{"compound": "Y2Co2RhSn", "space_group": "C2/m", "method": "r²SCAN", "remark": "doubtful: it relaxed to a cell whose proportions differ from the given one's by over 8%", "density of states within about 0.2 eV of the Fermi level [states/eV per atom]": 0.664, "spin polarisation near the Fermi level [%]": -27.82, "shear modulus (Hill average) [GPa]": 44.64, "Young's modulus (Hill average) [GPa]": 117.3, "largest spin moment on one atom [μB]": 1.778, "Poisson's ratio (Hill average)": 0.314}
{"compound": "MAX-phase Zr2GaC", "method": "PET-OMat-S (machine-learned potential)", "energy of formation [eV/atom]": -0.77}
{"compound": "Ag3Al5", "space_group": "#42", "method": "HISS", "calculated band gap [eV]": 0.00}
{"compound": "Ta3Ir5", "space_group": "#38", "system": "at 3 GPa", "method": "OFR2", "volume [Å³/atom]": 15.1}
{"compound": "V2Sn", "space_group": "I4/mmm", "method": "DFT-LDA", "lowest optical phonon at the zone centre (negative if imaginary) [cm⁻¹]": 178.0}
{"compound": "Li6Br2I3Cl", "space_group": "P1", "method": "HSE", "calculated band gap [eV]": 5.34}
{"compound": "Sc2C", "space_group": "I41/amd", "method": "HSE12s", "remark": "doubtful", "calculated band gap [eV]": 0.32}
{"compound": "K2Li2TiSe4", "space_group": "C222", "method": "r2SCAN+D3(BJ)-ATM", "lowest optical phonon at the zone centre (negative if imaginary) [cm⁻¹]": 36.73, "mean electronic relative permittivity": 4.117, "long-wavelength refractive index (mean over directions)": 2.029}
{"compound": "SrSi2-type barium silicide", "method": "GGA-PBEsol", "bulk modulus [GPa]": 59, "measured": "BaSi2 (Pnma): bulk modulus = 27.94 GPa (powder, high-pressure X-ray diffraction)"}
{"compound": "V4AlC2P", "space_group": "P-6m2", "method": "GGA-PBEsol", "density of states within about 0.2 eV of the Fermi level [states/eV per atom]": 0.446, "shear modulus (Hill average) [GPa]": 150.2, "Young's modulus (Hill average) [GPa]": 362.0, "elastic constant C11 [GPa]": 378.1, "elastic constant C12 [GPa]": 88.34, "elastic constant C13 [GPa]": 137.9}
{"compound": "MgZn2SSeTe", "space_group": "#1", "method": "rMS-RPBEl", "remark": "doubtful: it includes the strain energy of another functional's geometry", "energy of mixing from Zn3SSeTe and Mg3SSeTe in the Cm structure [meV/atom]": 20.00}
{"compound": "platinous sulfide", "space_group": "#131", "system": "+0.75% shear strain between [110] and [001]", "method": "GFN1-xTB (tight binding)", "remark": "doubtful: it relaxed to a cell whose proportions differ from the given one's by over 8%", "energy relative to the unstrained cell [meV/atom]": 0.057, "shear stress [GPa]": 0.138}